First-principles data

Calculations on TiPt2Cd (P4/mmm) with r²SCAN (remark: the magnetic order is undecided) yield a maximum magnetic moment on an individual atom of 0.50 μ_B, a spontaneous magnetization of 0.00 T, an absolute spin polarisation at the Fermi level of 0.00 % and an energy by which FM order is favored over the best competing order of -1.6 meV per magnetic atom.

Calculations on Bh CoPt (P-6m2) with r²SCAN yield a maximum magnetic moment on an individual atom of 2.15 μ_B, a spontaneous magnetization of 1.03 T, an absolute spin polarisation at the Fermi level of 64 % and an energy by which FM order is favored over the best competing order of 172.3 meV per magnetic atom. In experiments on CoPt (L1_0, P4/mmm), the saturation magnetisation is 1.01 T (298 K). In experiments on CoPt (P4/mmm), the ordered moment is 1.7 μB (powder, for Co, neutron diffraction).

Calculations on CsTi₁₈Ru₂Bi₈O (#164) with r²SCAN+rVV10 (remark: the magnetic order is undecided) yield a maximum magnetic moment on an individual atom of 0.39 μ_B, a spontaneous magnetization of 0.00 T, an absolute spin polarisation at the Fermi level of 0.00 % and an energy by which FM order is favored over the best competing order of -1 meV per magnetic atom.

Calculations on rhombohedral InMgO$_{2}$ (R$\bar{3}$m, no. 166) with r²SCAN+U yield a maximum magnetic moment on an individual atom of 0.19 μ_B, a spontaneous magnetization of 0.00 T, an absolute spin polarisation at the Fermi level of 0.00 % and an energy by which FM order is favored over the best competing order of -6 meV per magnetic atom.

With r²SCAN+rVV10, we obtain for tetragonal Bi$_{2}$Rh$_{2}$Sr (P4/nmm, no. 129) (remark: the magnetic order is undecided) a maximum magnetic moment on an individual atom of 0.32 μ_B, a spontaneous magnetization of 0.00 T, an absolute spin polarisation at the Fermi level of 0.00 % and an energy by which FM order is favored over the best competing order of -1 meV per magnetic atom.

With r²SCAN+U+rVV10, we obtain for Cu3O2(O2) (P21/c) a maximum magnetic moment on an individual atom of 0.63 μ_B, a spontaneous magnetization of 0.00 T and an energy by which FM order is favored over the best competing order of -38 meV per magnetic atom.

Calculations on triclinic As$_{11}$Br$_{12}$CuS$_{12}$ (P1, no. 1) with HSE06+D3 (remark: the magnetic order is undecided) yield a maximum magnetic moment on an individual atom of 0.51 μ_B and a spontaneous magnetization of 0.03 T.

With r²SCAN, we obtain for KCuIr2O6 (P-31m) (remark: the magnetic order is undecided) a maximum magnetic moment on an individual atom of 0.80 μ_B, a spontaneous magnetization of 0.31 T, an absolute spin polarisation at the Fermi level of 100 % and an energy by which FM order is favored over the best competing order of 0.0 meV per magnetic atom.

Calculations on monoclinic Co$_{4}$Ga$_{3}$LiNi$_{4}$O$_{16}$ (C2, no. 5) with r²SCAN (remark: the magnetic order is undecided) yield a maximum magnetic moment on an individual atom of 1.56 μ_B, a spontaneous magnetization of 0.26 T and an energy by which FM order is favored over the best competing order of -1.3 meV per magnetic atom.

Calculations on tetragonal BaKNiO$_{6}$U (P4/nmm, no. 129) with r²SCAN+U yield a maximum magnetic moment on an individual atom of 1.10 μ_B, a spontaneous magnetization of 0.00 T and an energy by which FM order is favored over the best competing order of -2 meV per magnetic atom.

With r²SCAN, we obtain for tetragonal Cr$_{2}$Ti (I4/mmm, no. 139) a maximum magnetic moment on an individual atom of 2.31 μ_B, a spontaneous magnetization of 0.00 T, an absolute spin polarisation at the Fermi level of 0.00 % and an energy by which FM order is favored over the best competing order of -161 meV per magnetic atom.

Calculations on orthorhombic Fe$_{6}$Ga$_{6}$Hf (Immm, no. 71) with r²SCAN yield a maximum magnetic moment on an individual atom of 2.53 μ_B, a spontaneous magnetization of 0.90 T, an absolute spin polarisation at the Fermi level of 42 % and an energy by which FM order is favored over the best competing order of 28 meV per magnetic atom.

With r²SCAN, we obtain for tetragonal Mn$_{3}$Si (P4$_{2}$/n, no. 86) a maximum magnetic moment on an individual atom of 3.54 μ_B, a spontaneous magnetization of 0.00 T, an absolute spin polarisation at the Fermi level of 0.00 % and an energy by which FM order is favored over the best competing order of -65.6 meV per magnetic atom. When Mn3Si (Fm-3m) is measured, the ordered moment is 1.72 μB (single crystal, for Mn, single-crystal neutron diffraction).

With r²SCAN, we obtain for YCu3Ti4O12 (Im-3) (remark: the magnetic order is undecided) a maximum magnetic moment on an individual atom of 0.49 μ_B, a spontaneous magnetization of 0.11 T, an absolute spin polarisation at the Fermi level of 100 % and an energy by which FM order is favored over the best competing order of 2 meV per magnetic atom.

With r²SCAN, we obtain for tetragonal Mg$_{2}$O$_{4}$Ru (P4$_{1}$22, no. 91) a maximum magnetic moment on an individual atom of 1.22 μ_B, a spontaneous magnetization of 0.00 T and an energy by which FM order is favored over the best competing order of -3 meV per magnetic atom.

Calculations on SrLa3AlN3 (I4mm) with r²SCAN (remark: the magnetic order is undecided) yield a maximum magnetic moment on an individual atom of 0.05 μ_B, a spontaneous magnetization of 0.04 T and an absolute spin polarisation at the Fermi level of 4 %.

With r²SCAN, we obtain for tetragonal Ge$_{2}$La$_{2}$PdRu (P$\bar{4}$m2, no. 115) a maximum magnetic moment on an individual atom of 0.06 μ_B, a spontaneous magnetization of 0.03 T, an absolute spin polarisation at the Fermi level of 29 % and an energy by which FM order is favored over the best competing order of 10.5 meV per magnetic atom.

Calculations on LiCa5V3O9 (C2/m) with HSE06 (remark: the magnetic order is undecided) yield a maximum magnetic moment on an individual atom of 2.19 μ_B, a spontaneous magnetization of 0.00 T and an energy by which FM order is favored over the best competing order of -79 meV per magnetic atom.

With r²SCAN, we obtain for KMnTe2 (I-4m2) a maximum magnetic moment on an individual atom of 4.15 μ_B, a spontaneous magnetization of 0.35 T, an absolute spin polarisation at the Fermi level of 100 % and an energy by which FM order is favored over the best competing order of 33 meV per magnetic atom.

Calculations on orthorhombic perovskite GdO$_{3}$Rh with r²SCAN (remark: the magnetic order is undecided) yield a maximum magnetic moment on an individual atom of 6.84 μ_B, a spontaneous magnetization of 0.00 T and an energy by which FM order is favored over the best competing order of -1 meV per magnetic atom.

Calculations on triclinic Ge$_{3}$MnO$_{24}$P$_{6}$Sr$_{2}$ (P$\bar{1}$, no. 2) with r²SCANh (remark: the magnetic order is undecided) yield a maximum magnetic moment on an individual atom of 4.38 μ_B, a spontaneous magnetization of 0.14 T and an energy by which FM order is favored over the best competing order of 0.0 meV per magnetic atom.

With HSE06, we obtain for Mn3MoN4 (Pmn21) a maximum magnetic moment on an individual atom of 3.96 μ_B, a spontaneous magnetization of 0.00 T and an energy by which FM order is favored over the best competing order of -180 meV per magnetic atom.

With r²SCAN, we obtain for rhombohedral CeN$_{2}$Pm (R$\bar{3}$m, no. 166) (remark: 4f moments left out; the magnetic order is undecided) a maximum magnetic moment on an individual atom of 0.48 μ_B, a spontaneous magnetization of 0.00 T, an absolute spin polarisation at the Fermi level of 0.00 % and an energy by which FM order is favored over the best competing order of -3 meV per magnetic atom.

With r²SCAN, we obtain for monoclinic Co$_{3}$FeSb$_{4}$ (C2/m, no. 12) (remark: the magnetic order is undecided) a maximum magnetic moment on an individual atom of 2.61 μ_B, a spontaneous magnetization of 0.00 T, an absolute spin polarisation at the Fermi level of 0.00 % and an energy by which FM order is favored over the best competing order of -4 meV per magnetic atom.

Calculations on orthorhombic Mg$_{9}$MnO$_{10}$ (Cmmm, no. 65) with r²SCAN+U yield a maximum magnetic moment on an individual atom of 4.14 μ_B, a spontaneous magnetization of 0.00 T and an energy by which FM order is favored over the best competing order of -55 meV per magnetic atom.

With r²SCAN+U, we obtain for Cs9K3Mn2W4O24 (P-3m1) (remark: the magnetic order is undecided) a maximum magnetic moment on an individual atom of 0.81 μ_B, a spontaneous magnetization of 0.03 T and an energy by which FM order is favored over the best competing order of 0.0 meV per magnetic atom.

Calculations on tetragonal Co$_{4}$Ge$_{3}$Mg$_{3}$SbZn (P4/nmm, no. 129) with r²SCAN yield a maximum magnetic moment on an individual atom of 0.89 μ_B, a spontaneous magnetization of 0.00 T, an absolute spin polarisation at the Fermi level of 0.00 % and an energy by which FM order is favored over the best competing order of -17 meV per magnetic atom.

With r²SCAN, we obtain for orthorhombic Nb$_{3}$O$_{20}$Ru$_{7}$ (Cmmm, no. 65) a maximum magnetic moment on an individual atom of 0.83 μ_B, a spontaneous magnetization of 0.00 T and an absolute spin polarisation at the Fermi level of 0.00 %.

With r²SCAN, we obtain for La4Ni14Br (Cmmm) (remark: the magnetic order is undecided) a maximum magnetic moment on an individual atom of 0.51 μ_B, a spontaneous magnetization of 0.12 T, an absolute spin polarisation at the Fermi level of 37 % and an energy by which FM order is favored over the best competing order of 0.0 meV per magnetic atom.

Calculations on cubic BMgNi$_{3}$ (Pm$\bar{3}$m, no. 221) with r²SCAN+rVV10 (remark: the magnetic order is undecided) yield a maximum magnetic moment on an individual atom of 0.17 μ_B, a spontaneous magnetization of 0.11 T, an absolute spin polarisation at the Fermi level of 4 % and an energy by which FM order is favored over the best competing order of 2 meV per magnetic atom.

Calculations on monoclinic Cr$_{2}$CuO$_{7}$ (C2/c, no. 15) with r²SCAN+U+rVV10 yield a maximum magnetic moment on an individual atom of 0.70 μ_B, a spontaneous magnetization of 0.08 T and an energy by which FM order is favored over the best competing order of 1 meV per magnetic atom.

Calculations on orthorhombic Ba$_{2}$CaFe$_{4}$LaO$_{10}$ (Pmmm, no. 47) with r²SCAN+U yield a maximum magnetic moment on an individual atom of 3.75 μ_B, a spontaneous magnetization of 0.00 T and an energy by which FM order is favored over the best competing order of -191 meV per magnetic atom.